When Ni₂Cu₃ in C2/m (biaxially strained by +1.2% in the (001) plane) is calculated with GGA-PBE, the longest Cu bond length in the first coordination shell is 2.566 Å and the strain perpendicular to the (001) plane is -1.289 %. When Cs₃NbO₈ in I-42m is calculated with r²SCAN, the εs is 8.2. We ran GFN1-xTB (tight binding) on Ti₃NbO₈ in P2/m (biaxially strained by +1.5% in the (100) plane) and found that its electronic density of states near the Fermi level (within about 0.4 eV) is 0.343 states/eV per atom, its strain energy Es is 3.160 meV/atom and its mean in-plane stress σ∥ (positive = tensile) is 3.521 GPa. We ran GGA-PBEsol on PtTe in P6₃mc and found that its electronic density of states near the Fermi level (within about 0.2 eV) is 0.778 states/eV per atom, its Fermi-surface average of vF is 5.670 10⁵ m/s and its E − E(R-3m) is 315.3 meV/atom. When LaRhAs in I41md (+1.5% uniaxial strain along [110]) is calculated with r²SCAN, the electronic density of states near the Fermi level (within about 0.2 eV) is 0.523 states/eV per atom, the strain energy Es is 1.369 meV/atom and the uniaxial stress (tension positive) is 1.337 GPa. We ran GGA-PBE on GeSi2O6 in C2 (+1.5% uniaxial strain along [010]) and found that its a-axis length is 8.791 Å, its unit cell dimension b is 5.079 Å, its unit-cell edge length c is 5.564 Å, its crystal density is 3.005 g/cm^3, its mean nearest-neighbor separation is 1.645 Å and its shortest bond length from O to its first coordination sphere is 1.628 Å. When hcp Au in P63/mmc is calculated with LAK, the electronic density of states near the Fermi level (within about 0.2 eV) is 0.275 states/eV per atom, the Fermi-surface average of vF is 14.69 10⁵ m/s and the structural energy difference ΔE relative to the fcc phase is 3.18 meV/atom. When GeZnO2 in P21/m is calculated with rSCAN, the hole eff. mass (directional harmonic avg.) is 1.260 m0. When Y₂GeTiO₆ in R32 is calculated with MACE-MPA-0+D3(BJ) (machine-learned potential), the cell volume per atom is 14.0 Å³/atom. We ran GGA-PBE on MoCrSi₂ in P2₁ (biaxially strained by -0.8% in the (001) plane) and found that its electronic density of states near the Fermi level (within about 0.2 eV) is 0.686 states/eV per atom and its electron spin polarization in an energy window around EF is 15.14 %. When PdS2 (Pbca) is measured, the formation enthalpy is -81.2 kJ/mol (298 K). When PdS2 in P-3m1 is calculated with GGA-PBEsol (remark: doubtful: it includes the strain energy of another functional's geometry), the enthalpy of formation is -0.32 eV/atom. We ran GGA-PBEsol on TaNbC in P3m1 (biaxially strained by +1.5% in the (10-10) plane) and found that its strain energy Es is 8.765 meV/atom and its mean in-plane stress σ∥ (positive = tensile) is 6.655 GPa. When MgMn in Pm-3m is calculated with LAK, the electronic density of states near the Fermi level (within about 0.4 eV) is 0.354 states/eV per atom and the maximum local spin moment is 4.190 μ_B. When Zr2SiN4 in Fd-3m is calculated with r²SCAN, the cell volume per atom is 11.8 Å³/atom. We ran PW91 on Ba₂CuS₃ in P-6 and found that its enthalpy of formation is -1.23 eV/atom. When GeBi2Ga2Te7 in P-3m1 is calculated with GGA-PBE, the electronic density of states near the Fermi level (within about 0.4 eV) is 0.349 states/eV per atom. We ran GGA-PBE on AgInP2C2 in P-3m1 (at 3 GPa) and found that its cell volume per atom is 14.5 Å³/atom. We ran optB88-vdW on Cd₅SeTe₄ in R3m (biaxially strained by -3.6% in the (0001) plane) (remark: doubtful: the gap is so narrow that the bands may be inverted) and found that its effective mass of electrons is 0.05 m0. When a 2D sheet of TiFeCl₆ is calculated with GGA-PBEsol (remark: doubtful: a reported test of magnetic order or of stability may not show what is said of it), the magnetic moment is 0.50 μB per atom. We ran r2SCAN+rVV10 on Sn4SSe2Te in Pm (remark: doubtful) and found that its effective mass of electrons is 0.28 m0. When VFe in Cmmm is calculated with PBE+rVV10L (remark: doubtful: it includes the strain energy of another functional's geometry), the enthalpy of formation is -0.12 eV/atom. When HfNbN2 in P4/mmm is calculated with PET-MAD-S 1.6 (machine-learned potential), the cell volume per atom is 11.2 Å³/atom. In the lab, HgO (Imm2) shows a volume of 16.13 Å³/atom (diffraction). We ran r2SCAN+D3(BJ)-ATM on hexagonal HgO and found that its cell volume per atom is 16.4 Å³/atom. We ran DFT-LDA on VPt2Si3 in Pmc21 and found that its cell volume per atom is 13.9 Å³/atom.